DFT results

compound  symmetry  method  remark  result  experiment
TiEu<sub>2</sub>BaO<sub>5</sub>  Immm  DFT-r2SCAN  -  atomic volume 15 Å³/atom  -
BiSrNa  P-62m  DFT-PBE  -  formation energy per atom -0.7 eV per atom  -
Cr<sub>2</sub>Al<sub>3</sub>Co<sub>3</sub>O<sub>12</sub>  P2<sub>1</sub>  r2SCAN+U  -  B<sub>0</sub> 202 GPa  -
Tl<sub>2</sub>GeTe<sub>4</sub>  I222  r2SCAN+rVV10  -  total magnetic moment per atom 0.0 Bohr magnetons per atom  -
LiCaBi  Pnma  r2SCANh  -  computed E<sub>gap</sub> 1.3 eV  -
LuCoC  P42/mmc  DFT-r2SCAN  -  crystal density 9.54 g/cc; D(E<sub>F</sub>) 0.39 per eV per atom  -
B2O3  I213  DFT-PBE  -  atomic volume 16 Å³/atom  B2O3 (P3121): volume 9.05 Å³/atom (diffraction)
SnPrNaO<sub>4</sub>  Pmc2<sub>1</sub>  DFT-HSE06  4f levels left out  computed E<sub>gap</sub> 4.1 eV  -
NiAg<sub>2</sub>O<sub>4</sub>  Imma  DFT-r2SCAN  -  total magnetic moment per atom 0.0 Bohr magnetons per atom  -
Pb<sub>2</sub>SiO<sub>4</sub>  Cc  DFT-PBE  -  crystal density 6.32 g/cc; cohesive energy E<sub>c</sub> 5.11 eV per atom  Pb2SiO4 (monoclinic): density 7.6 g/cm³ (298 K)
Rh<sub>2</sub>Pb<sub>3</sub>Te<sub>3</sub>  R-3  r2SCAN+rVV10  -  atomic volume 27 Å³/atom  -
Cr2VO5  Cmcm  r2SCAN+U  -  crystal density 4.48 g/cc; formation energy ΔE<sub>cp</sub> relative to the most competing phases 46 meV per atom  -
Tc<sub>2</sub>YNaO<sub>6</sub>  R3  DFT-r2SCAN  -  atomic volume 12 Å³/atom  -
CsFe2F7  Amm2  r2SCAN+U  -  formation energy per atom -2.8 eV per atom  -
Ti<sub>2</sub>BiNaO<sub>6</sub>  Cmc2<sub>1</sub>  r2SCAN+rVV10  -  total magnetic moment per atom 0.0 Bohr magnetons per atom  -
SnNa<sub>2</sub>Se<sub>3</sub>  Cc  DFT-HSE06  -  computed minimum direct energy gap 2.13 eV  -
Pa<sub>2</sub>CdO<sub>6</sub>  I4<sub>1</sub>/amd  DFT-r2SCAN  -  total magnetic moment per atom 0.0 Bohr magnetons per atom  -
CoSbOF5  P2/c  r2SCAN+U  -  atomic volume 13 Å³/atom  -
SnNi<sub>5</sub>Si<sub>3</sub>P  Cmc2<sub>1</sub>  DFT-r2SCAN  -  crystal density 6.75 g/cc; formation energy ΔE<sub>cp</sub> relative to the most competing phases 20 meV per atom; cohesive energy E<sub>c</sub> 4.82 eV per atom; D(E<sub>F</sub>) 0.27 per eV per atom  -
CsClF2  I4/mcm  DFT-r2SCAN  -  formation energy per atom -1.8 eV per atom  -
rhombohedral TaBiBa<sub>2</sub>O<sub>6</sub>  -  r2SCANh  -  atomic volume 16 Å³/atom  -
CsNaO  P4/nmm  DFT-HSE06  -  computed minimum direct energy gap 2.60 eV; crystal density 4.25 g/cc; formation energy ΔE<sub>cp</sub> relative to the most competing phases 29 meV per atom  -
Cs<sub>2</sub>GeSe<sub>3</sub>  C2/m  DFT-PBE  -  crystal density 3.92 g/cc; formation energy ΔE<sub>cp</sub> relative to the most competing phases -50 meV per atom; cohesive energy E<sub>c</sub> 3.09 eV per atom  Cs2GeSe3 (monoclinic): density 4.248 g/cm³ (calculated from X-ray cell)
SnMn<sub>4</sub>Te<sub>5</sub>  I4/mmm  r2SCAN+rVV10  -  atomic volume 30 Å³/atom  -